Calculated properties

When Sc2AlIn3Te8 (C2/m) is calculated with DFT-PBEsol, the volume is 31.6 Å³ per atom. When the (100) face of Rb2NbO3F (I4mm) (d_slab = 4.0 Å) is calculated with DFT-PBEsol, the electron affinity is 1.01 eV. When LaRu2Si2N (I4/mmm) is calculated with SevenNet-l3i5 (machine-learned potential), the volume is 16.6 Å³ per atom. In the lab, TiCu (P4/mmm) shows a volume of 14.08 Å³/atom (diffraction). We ran OFR2 on delta-TiCu (P4/mmm) and found that its volume is 13.9 Å³ per atom. We ran DFT-HSE06 on CdPbO3 (R-3) and found that its volume is 13.9 Å³ per atom. When neutral H in an interstitial position in Pd2InO4 (I41/a) (28-atom supercell) is calculated with r²SCAN+SOC, the density of states within about 0.4 eV of the Fermi level is 0.185 states/eV per atom. When the (001) face of Zn2SiF8 (C2/m) (d_slab = 8.5 Å) is calculated with AM05 (remark: doubtful: it includes the strain energy of another functional's geometry), the surface energy is 0.20 J/m². We ran DFT-r2SCAN on a neutral Cd vacancy (next to 2 Cl and 4 O) in Cd5B3O9Cl (Cm) (36-atom cell, from the pure elements) and found that its defect formation energy is 5.09 eV.